Within optB88-vdW, SrNi2As2 (space group I4/mmm) (-1.5% biaxial strain in the (100) plane) is found to have a density of states within about 0.2 eV of the Fermi energy of 0.591 states/eV per atom, an E_strained − E_unstrained of 3.393 meV/atom and an average of the two in-plane principal stresses (tension taken as positive) of -2.107 GPa.

Within MACE-MPA-0 (machine-learned potential), Ag4SrPbO4 (space group C2) is found to have a mean atomic volume of 19.0 Å^3/atom.

tetragonal ordered CuIn0.5Ga0.5S2 (space group #82) was studied in PBEsol, where its mean atomic volume equals 19.5 Å^3/atom.

Within PBEsol, pyrite-type osmium dioxide (remark: without LO-TO splitting) is found to have a highest optical phonon frequency at Γ of 643 1/cm. Experiment gives OsO2 (P42/mnm) a highest zone-centre phonon of 725 cm⁻¹ (single crystal, 295 K, Raman).

Within r2SCAN-L, orthorhombic BaAgSO (space group #47) (remark: doubtful: the cell and its end members may not have kept one structure) is found to have a ΔH_mix relative to BaAgO2 (P4/mmm) and BaAgS2 (P4/mmm) of 179.5 meV/atom.

Within r²SCAN, monoclinic YScO4 (space group #8) is found to have a mean atomic volume of 11.7 Å^3/atom.

Within HSE06+D3, rhombohedral CaMgAsCl (space group #166) is found to have a theoretical electronic band gap of 2.68 eV.

Within HSE06+D3(BJ), hexagonal PtO2 (platinum dioxide) (space group #186) is found to have a theoretical electronic band gap of 3.01 eV. Experimentally, PtO2 (P-3m1) has a band gap of 1.8 eV (nanostructure, quoted from Jin et al.).

orthorhombic Sc2SSe2 (space group #71) was studied in PBEsol, where its shear modulus (VRH average) equals 36.10 GPa, its isotropic Young's modulus in the Voigt–Reuss–Hill (VRH) scheme equals 88.66 GPa, its Poisson's ratio νH in the Hill approximation equals 0.228, its isotropic aggregate VP equals 4.957 km/s and its aggregate shear-wave velocity VS equals 2.942 km/s.

Within HSE06, tetragonal Tl2MnCl5Br (space group #107) is found to have a crystallographic density Dx of 4.740 g/cm³, an avg. NN distance rNN of 2.576 Å, a unit-cell edge length a of 7.081 Å, a cell length c of 10.07 Å and a ⟨d⟩ from the Tl site to its 12 NNs of 3.554 Å.

Within LDA, InAlSb2 (space group R3m) (-1.5% biaxial strain in the (0001) plane) is found to have a mean atomic volume of 30.6 Å^3/atom.

Within r²SCAN, trigonal HfZr2SiC4 (space group #156) ((11-20) biaxial strain, ε = -1.5%) is found to have a strain perpendicular to the (11-20) plane of 1.586 %.

Within SevenNet-l3i5 (machine-learned potential), tetragonal BaPtZnAl2 (space group #107) is found to have a mean atomic volume of 22.3 Å^3/atom.

Within MVS, rhombohedral CsYSeTe (space group #160) is found to have a theoretical electronic band gap of 2.19 eV.

Within BLYP, rhombohedral TlBiTe2 (thallium bismuth telluride) (space group #160) is found to have a formation energy from the elements of -0.32 eV atom⁻¹.

orthorhombic Ce2Fe3CoP4 (space group #21) was studied in r²SCAN (remark: doubtful), where its density of states within about 0.4 eV of the Fermi energy equals 1.560 states/eV per atom.

monoclinic MgSbSe2I (space group #12) (+1.6% uniaxial strain parallel to [100]) was studied in r²SCAN, where its maximum first-shell bond length around iodine equals 2.847 Å and its mean transverse normal strain equals -0.275 %.

Within PBEsol, tetragonal TaAgPtZn (space group #119) (at the lattice parameters of TaRhPtZn) is found to have a lowest zone-center optical phonon frequency (negative if imaginary) of 127.8 1/cm.

monoclinic ordered Sn0.75Ge0.25Se (space group #8) (at 1.5 GPa) was studied in PBEsol, where its lowest zone-center optical phonon frequency (negative if imaginary) equals 17.07 1/cm.

Ni3In2Se2 shandite ((11-20) biaxial strain, ε = -2.25%) was studied in r²SCAN, where its lowest zone-center optical phonon frequency (negative if imaginary) equals 82.46 1/cm.

Within LDA, trigonal AlB2P3 (space group #156) is found to have a mean atomic volume of 13.9 Å^3/atom.

hexagonal YPd2Al3 (space group #191) ((10-10) biaxial strain, ε = +1.5%) was studied in HISS, where its theoretical electronic band gap equals 0.00 eV.

Within r²SCAN, Sr4N2HCl (space group R-3m) is found to have a theoretical electronic band gap of 2.24 eV.

trigonal MgCdSnS3 (space group #156) was studied in HSE06, where its mean atomic volume equals 20.9 Å^3/atom.

PdBi2 (space group Cmce) was studied in EV93, where its density of states within about 0.2 eV of the Fermi energy equals 0.470 states/eV per atom.

monoclinic Be2Sn2P3Bi (space group #5) was studied in PET-MAD-S 1.6 (machine-learned potential) (remark: without LO-TO splitting), where its highest optical phonon frequency at Γ equals 550 1/cm.

rhombohedral ordered Ba0.5Sr0.5I2 (space group #166) was studied in r²SCAN, where its crystallographic density Dx equals 4.442 g/cm³, its avg. NN distance rNN equals 3.494 Å, its unit-cell edge length a equals 5.797 Å, its cell length c equals 28.23 Å and its average distance from I to its 4 nearest neighbors equals 3.544 Å.

Within r²SCAN, CoPdNi2 (space group R3m) (+1.2% biaxial strain in the (0001) plane) is found to have a density of states within about 0.2 eV of the Fermi energy of 1.051 states/eV per atom, a Fermi velocity averaged over the Fermi surface of 3.207 10⁵ m/s, a spin polarization near EF of -70.04 %, a max. atomic spin moment ms of 2.067 μB, an E_strained − E_unstrained of 4.307 meV/atom and an average of the two in-plane principal stresses (tension taken as positive) of 4.550 GPa.

rhombohedral Mg2HfGeSe6 (space group #146) was studied in vdW-DF-cx, where its mean atomic volume equals 23.9 Å^3/atom.

hexagonal ZrAuGa (space group #186) was studied in SCAN+rVV10, where its formation energy from the elements equals -0.89 eV atom⁻¹.

chalcopyrite silver aluminum selenide was studied in r²SCAN, where its crystallographic density Dx equals 4.947 g/cm³, its avg. NN distance rNN equals 2.462 Å, its unit-cell edge length a equals 5.997 Å, its cell length c equals 10.93 Å and its ⟨d⟩ from the Se site to its 4 NNs equals 2.529 Å. In experiments on it, the density is 5.07 g/cm³ (chalcopyrite, X-ray) and a = 5.968 Å.

Within HSE06, VTaNbC3 (space group P4mm) is found to have a density of states within about 0.4 eV of the Fermi energy of 0.324 states/eV per atom.